DFT results

Task: estimate the DFT (r2SCAN) result for orthorhombic CoFeBi2O8 in No. 65 (remark: doubtful: the run may have ended in a false, metastable or unconverged electronic or spin state).
Answer: density of states within about 0.4 eV of the Fermi level 0.210 states/eV per atom, spin polarisation near the Fermi level -12.63 % and largest spin moment on one atom 2.212 μB

Task: estimate the PBEsol+DMFT result for tetragonal Ni2AgPb in No. 139.
Answer: largest lasting moment of a d shell in the paramagnet 0.080 μB, largest instantaneous moment of a d shell 0.941 μB and mass enhancement of the quasiparticles 1.431

Task: estimate the DFT-PBEsol result for tetragonal PbSiN2 in No. 122.
Answer: computed smallest direct gap 0.920 eV

Q: What does DFT-PBEsol give for B2 MnNi in No. 221?
A: The density of states within about 0.2 eV of the Fermi level is 0.766 states/eV per atom, the mean Fermi velocity is 3.554 10⁵ m/s, the spin polarisation near the Fermi level is -64.39 % and the largest spin moment on one atom is 3.416 μB.

Task: estimate the DFT (r2SCAN) result for trigonal Ga5Al3Se7S in No. 156 (+4.5% shear deformation between [11-20] and [0001]).
Answer: computed smallest direct gap 1.234 eV

Task: estimate the r2SCAN+D4 result for triclinic C6Al2Cl10N2S4 in No. 2 (-1% [001] uniaxial strain).
Answer: volume 22.0 Å³/atom
As measured, unstrained C6Al2Cl10N2S4 (P-1) has a volume of 22.63 Å³/atom (293 K, diffraction).

Q: What does DFT (LDA) give for rhombohedral Y3InAlN5 in No. 160 (same cell size and shape as Sc3InAlN5)?
A: The computed band gap is 0.54 eV.

Q: What does DFT (r2SCAN) give for monoclinic ScV2O6 in No. 12?
A: The largest spin moment on one atom is 0.531 μB.

Task: estimate the PET-OMat-S (machine-learned potential) result for monoclinic AuCrS2 in No. 13 (remark: not the ground state).
Answer: shear modulus (Hill average) 32.38 GPa, Young's modulus (Hill average) 85.46 GPa, Poisson's ratio (Hill average) 0.320, longitudinal speed of sound in a polycrystal 4.214 km/s, transverse speed of sound in a polycrystal 2.170 km/s and elastic Debye temperature 271.6 K

Task: estimate the SCAN result for NbNi2Si2 in I4/mmm.
Answer: computed band gap 0.00 eV

Q: What does DFT (LDA) give for MnAuSe4 in P2/m (spins parallel)?
A: The density of states within about 0.4 eV of the Fermi level is 0.429 states/eV per atom, the spin polarisation near the Fermi level is -49.93 % and the largest spin moment on one atom is 2.069 μB.

Q: What does r2SCAN+D3(BJ) give for orthorhombic CClN in No. 59 (external pressure of 4.5 GPa)?
A: The mean electron mass is 0.73 m_e.

Task: estimate the PBEsol+SOC result for rhombohedral Y2Zn17 in No. 166.
Answer: density of states within about 0.4 eV of the Fermi level 0.239 states/eV per atom

Q: What does TASK give for alpha-CaF2?
A: The mean electron mass is 2.22 m_e.

Q: What does LDA+SOC give for rhombohedral WAl5 in No. 155?
A: The volume is 14.8 Å³/atom.

Task: estimate the hybrid DFT (HSE06) result for rhombohedral SrCaS2O8 in No. 148 (+0.8% [0001] uniaxial strain).
Answer: computed smallest direct gap 8.043 eV, hole mass (harmonic mean over directions) 2.800 m_e, energy relative to the unstrained cell 0.033 meV/atom and uniaxial stress, positive in tension 0.378 GPa

Q: What does DFT (r2SCAN) give for orthorhombic WCo5 in No. 65 (+2.4% (001) biaxial strain)?
A: The density of states within about 0.2 eV of the Fermi level is 0.862 states/eV per atom, the spin polarisation near the Fermi level is -48.25 % and the largest spin moment on one atom is 1.682 μB.

Task: estimate the r2SCAN-L result for orthorhombic NiFeSb2O8 in No. 65.
Answer: density of states within about 0.4 eV of the Fermi level 0.226 states/eV per atom, spin polarisation near the Fermi level -5.52 % and largest spin moment on one atom 1.686 μB

Task: estimate the DFT (r2SCAN) result for tetragonal Pd9AgBi2 in No. 123 (external pressure of 8 GPa).
Answer: lattice constant a 3.994 Å, lattice constant c 11.92 Å, density 12.96 g/cm³, mean distance to the nearest neighbour 2.783 Å, shortest distance from Bi to its first shell of neighbours 2.780 Å and longest distance from Bi to its first shell of neighbours 2.903 Å

Q: What does DFT (r2SCAN) give for Li2MnSnSe4 in I-4?
A: The net moment is 0.00 μB/atom.

Task: estimate the DFT-PBEsol result for orthorhombic Ru3Cu4Co in No. 38 (remark: doubtful: it relaxed to a cell whose proportions differ from the given one's by over 8%).
Answer: computed band gap 0.00 eV

Q: What does DFT-PBEsol give for triclinic NaC9H7O7 in No. 2 (-0.5% [001] uniaxial strain)?
A: The static permittivity is 4.7.

Task: estimate the HSE06+D3 result for Hf2PtSe3Te3 in Cm.
Answer: shortest distance from Pt to its first shell of neighbours 2.522 Å and longest distance from Pt to its first shell of neighbours 2.705 Å

Task: estimate the DFT-PBEsol result for cubic ZnCoAl4O8 in No. 216.
Answer: volume 9.5 Å³/atom

Task: estimate the r2SCAN-L result for monoclinic BaCrMoO6 in No. 8 (same cell size and shape as CaCrMoO6).
Answer: net moment 0.22 μB/atom

Task: estimate the DSH result for triclinic C10H20N6NiO8S2 in No. 2 (external pressure of 2 GPa).
Answer: computed smallest direct gap 7.029 eV

Q: What does MACE-MPA-0 (machine-learned potential) give for tetragonal Yb4Bi2O in No. 139?
A: The lowest optical phonon at the zone centre (negative if imaginary) is 65.71 cm⁻¹.

Q: What does LAK give for In3Al2GaN5As in Cm?
A: The computed band gap is 0.00 eV.

Task: estimate the r2SCAN+D3(BJ) result for trigonal Re3Se2Te4 in No. 156.
Answer: density 9.056 g/cm³, mean distance to the nearest neighbour 2.628 Å, lattice constant a 3.575 Å, lattice constant c 20.33 Å and mean distance from the Re site to its 6 nearest neighbours 2.629 Å

Task: estimate the hybrid DFT (HSE06) result for rhombohedral NaLiGeTeO6 in No. 146 (-2% (0001) biaxial strain).
Answer: computed smallest direct gap 5.706 eV, energy relative to the unstrained cell 11.21 meV/atom and mean in-plane stress, positive in tension -7.463 GPa

Q: What does PBEsol+D3 give for CsSn2Br5 in I4/mcm?
A: The computed smallest direct gap is 2.429 eV.
In experiments on it, the optical gap is 3.3 eV (powder, diffuse reflectance).

Q: What does PBEsol+DMFT give for tetragonal Pd5AuIn4 in No. 123 (+2% (100) biaxial strain)?
A: The computed band gap is 0.00 eV.